C5H7BrO2 (P212121): theory against experiment

### Volume
| source | value | notes |
|---|---|---|
| r2SCAN+rVV10 | 9.7 Å³/atom | calculated |
| lab | 10.23 Å³/atom | 100 K, diffraction |